Calculated properties

Sc2PbS4 (Pnma), +1.2% biaxial strain in the (001) plane
functional: PBE0
calculated bandgap: 3.20 eV

AlB5N4P2 (Amm2)
functional: HSE06@PBE
calculated minimum direct energy gap: 1.268 eV

CdZnO2 (P-4m2), -1.5% uniaxial strain along [100]
functional: GGA-PBEsol
min. optical phonon freq. at Γ (imag. as negative): 90.58 cm⁻¹

CaLa2FeO6 (R-3)
functional: rSCAN
largest atomic spin magnetic moment: 3.389 Bohr magnetons

PdNiGe2 (Pmn21, no. 31), +3.6% biaxial strain parallel to (001)
functional: GGA-PBE
unit cell dimension a: 3.682 Å
cell parameter along the b axis: 5.832 Å
c lattice constant: 5.841 Å
volumetric mass density: 8.219 g/cm3
average nearest-neighbor distance ⟨dNN⟩: 2.454 Å
smallest first-neighbour distance of palladium: 2.454 Å

Fe7P6As (Cmc21)
functional: GGA-PBE
net magnetization: 0.00 μB per atom

SrFePt (Imma, no. 74), uniaxial [100] strain of +1.2%
functional: PET-OMat-S (machine-learned potential)
average volume per atom: 19.6 Å³/atom

Mg2ZnO3 (P-3m1, no. 164), uniaxial [0001] strain of -0.8%
functional: r²SCAN+D4
average volume per atom: 9.3 Å³/atom

cobaltous oxide (R3m, no. 160), -3% biaxial strain parallel to (0001)
functional: WC
remark: doubtful: the cells may differ in a second way, such as a distortion that only some of them made, so their differences needn't come from the stated change
net magnetization: 0.02 μB per atom

ZrGeSi2O8 (C2), -4.5% biaxial strain in the (100) plane
functional: HSE06@PBE
calculated minimum direct energy gap: 6.344 eV

SiSn (F-43m, no. 216)
functional: HSE06@PBE
calculated minimum direct energy gap: 1.321 eV

TiNbAlC (P-6m2, no. 187)
functional: r²SCAN
density of states N(E) averaged over approximately EF ± 0.4 eV: 0.325 states/eV per atom
energy relative to the P-3m1 ordering with 0% unlike pairs: -20.72 meV atom⁻¹

Nb5C6 (P63/mcm, no. 193)
functional: r²SCAN
unit cell dimension a: 5.499 Å
c lattice constant: 10.10 Å
volumetric mass density: 6.741 g/cm3
average nearest-neighbor distance ⟨dNN⟩: 2.212 Å

SiO2 (Fd-3m), +2.4% uniaxial strain along [111]
functional: PET-OMAD-S+D3(BJ) (machine-learned potential)
min. optical phonon freq. at Γ (imag. as negative): -100.9 cm⁻¹

bismuth iron oxide (P4mm, no. 99), under biaxial strain of +1.6% in the (001) plane, other dimensions fixed
functional: rev-vdW-DF2
average nearest-neighbor distance ⟨dNN⟩: 2.004 Å
smallest first-neighbour distance of oxygen: 1.846 Å
longest O–neighbour distance in the first coordination sphere: 1.996 Å

Al2PSb (R3m, no. 160), -0.5% biaxial strain parallel to (0001)
functional: GGA-PBE
unit cell dimension a: 4.119 Å
c lattice constant: 20.44 Å
volumetric mass density: 3.429 g/cm3
average nearest-neighbor distance ⟨dNN⟩: 2.464 Å
smallest first-neighbour distance of aluminum: 2.389 Å
longest Al–neighbour distance in the first coordination sphere: 2.676 Å

MnFePtPd (Pmmm), at 5 GPa
functional: GGA-PBEsol
longest Fe–neighbour distance in the first coordination sphere: 2.690 Å
volume change: -2.412 %

AlCo2Ni (P21/m, no. 11), at the lattice parameters of IrCo2Ni
functional: GGA-PBEsol
net magnetization: 0.69 μB per atom

YIn2N3 (C2/c, no. 15), -1.5% biaxial strain parallel to (001)
functional: r²SCAN
elastic strain energy: 7.643 meV atom⁻¹
⟨σ∥⟩ (tension positive): -5.990 GPa

TaMoS2Se2 (P-6m2)
functional: rev-vdW-DF2
min. optical phonon freq. at Γ (imag. as negative): 16.49 cm⁻¹

Li2Ni2B2O7 (P-31c, no. 163)
functional: PBE+U
average volume per atom: 11.2 Å³/atom

NiAs-type molybdenum mononitride (P63/mmc, no. 194), uniaxially strained by -4.5% along [0001], zero transverse strain
functional: LDA
density of states N(E) averaged over approximately EF ± 0.2 eV: 0.415 states/eV per atom
average electron speed at the Fermi level: 7.468 10⁵ m/s
elastic strain energy: 58.06 meV atom⁻¹
σ (uniaxial, tension positive): -43.75 GPa

wurtzite carborundum, +1.5% biaxial strain parallel to (0001)
functional: Vashishta (force field)
remark: without LO-TO splitting
highest-frequency Γ mode without LO–TO splitting: 993 cm⁻¹
observed: unstrained SiC (3-layer polytype, F-43m): highest zone-centre phonon 795 cm⁻¹ (Raman)

γ-zirconium monohydride
functional: MACE-MPA-0 (machine-learned potential)
average volume per atom: 13.1 Å³/atom
observed: volume 13.01 Å³/atom (diffraction)